1. Nb2CuSi2 (niobium copper silicide) [Immm, orthorhombic]: HISS atomic volume 14 Å3/atom
2. rock-salt TiC [Fm-3m, cubic]: HSE06 atomic volume 10 Å3/atom [lab value: volume = 10.13 Å³/atom (diffraction)]
3. MgCdHgSe3 (magnesium cadmium mercury selenide) [Cm, monoclinic]: LDA atomic volume 27 Å3/atom
4. MgLi2SnSe3Te [Cm]: PBEsol atomic volume 27 Å3/atom